DFT results

Crystal  Space group  System  observed  Functional  Remark  Result
β-silicon nitride  -  (0001) face, 7.3 Å thick film  Si3N4 (amorphous): electron affinity = 2.1 eV  DFT (PBE)  -  conduction band minimum below the vacuum level 3.87 eV
Ti4Nb3Al9  P4/mmm  Mg substituting for Ti (site 3 of 3), 1 in 8  -  DFT (r2SCAN)  -  length of lattice vector a 5.638 Å; lattice constant c 8.203 Å; average bond length at the dopant site (12 nearest neighbors) 2.860 Å; volume change per atom 0.722 %
ordered Hf0.5Ti0.5GeSi  F222, #22  -  -  r²SCAN+SOC  -  near-Fermi-level density of states (DOS, window half-width ≈ 0.2 eV) 0.333 states/eV per atom
Al2Ru3Nb  Cmmm, #65  -  -  DFT (PBEsol)  -  near-Fermi-level density of states (DOS, window half-width ≈ 0.2 eV) 0.364 states/eV per atom
gamma-lithium aluminum oxide  -  -  formation enthalpy = -1190 kJ/mol (298 K, Kubaschewski's thermochemical tables)  PBE+D3(BJ)  doubtful: it includes the strain energy of another functional's geometry  E_f -2.81 eV/atom
B2 cobalt aluminide  -  -  a = 2.864 Å (β, CsCl type), density = 6.14 g/cm³ (B2, from lattice parameters)  DFT (PBEsol)  -  length of lattice vector a 2.830 Å; theoretical density 6.295 g/cc; mean nearest-neighbour distance 2.451 Å; separation of the closest pair of atoms 2.451 Å
GeSi3C3Sn  P3m1, #156  neutral Ge vacancy (V(Ge)), 32 atoms/cell  -  DFT (PBEsol)  -  average displacement of first-nearest-neighbor atoms away from the defect site -0.375 Å; maximum host-atom displacement 0.477 Å
PtAl5Th2  Amm2, #38  -  -  DFT (r2SCAN)  -  volume per atom 20.9 Å3/atom
ordered In0.75Ga0.25Se0.75S0.25  Cm, #8  free-standing 2D crystal, 2L  -  HSE06@PBE  -  IP 6.12 eV
AlScGaInO6  Cm, #8  -  -  MACE-MPA-0+D3(BJ) (machine-learned potential)  -  volume per atom 11.8 Å3/atom
ordered SrZr0.5Ti0.5O3  I4/m, #87  (100) face, 8.4 Å thick film  -  DFT (PBE)  doubtful: it includes the strain energy of another functional's geometry  E_surf 1.02 J m⁻²
FeHfGe  P-62m, #189  -  -  DFT (PBEsol)  -  volume per atom 14.7 Å3/atom
Co2LaGe2  I4/mmm, #139  -  -  DFT (PBE)  -  E_f -0.58 eV/atom
Ag3PS4  Pmn21  (100) surface, 15.1 Å film  -  DFT (PBEsol)  -  IP 5.55 eV
zinc blende cadmium telluride  -  (110) face, 4.7 Å thick film  CdTe (F-43m): electron affinity = 4.28 eV  LAK  -  conduction band minimum below the vacuum level 3.31 eV
Sc2InBN4  Cm, #8  (010) face, 3.4 Å thick film  -  DFT (PBEsol)  doubtful: the cells may differ in a second way, such as a distortion that only some of them made, so their differences needn't come from the stated change  calculated band-gap energy 1.50 eV
Mo  Im-3m  (110) surface, 15.5 Å film  -  DFT (LDA)  -  near-Fermi-level density of states (DOS, window half-width ≈ 0.2 eV) 0.760 states/eV per atom
BiNi2Y2Sb  R3m, #160  (11-20) face, 8.9 Å thick film  -  DFT (LDA)  -  conduction band minimum below the vacuum level 3.38 eV
stannic oxide  P3_121, #152  (0001) face, 8.3 Å thick film  bulk SnO2 (rutile, P42/mnm): band gap = 3.6 eV (single crystal)  HSE06@PBE  -  calculated min. direct gap 3.427 eV
NiCoGeSi  Pmn2_1, #31  -  -  DFT (PBEsol)  -  length of lattice vector a 3.209 Å; b-axis lattice constant 5.267 Å; lattice constant c 5.783 Å
zinc blende aluminium phosphide  F-43m, #216  (110) face, 3.9 Å thick film  -  DFT (LDA)  -  conduction band minimum below the vacuum level 4.01 eV
ordered Sb2Se0.75S2.25  Pm, #6  -  -  SevenNet-0+D3(BJ) (machine-learned potential)  -  compression modulus 30 GPa
InScO3  R3c, #161  -  -  DFT (PBE)  -  E_f -2.52 eV/atom
Sc3AlN4  I4/mmm  -  -  PET-OMat-S (machine-learned potential)  -  volume per atom 10.9 Å3/atom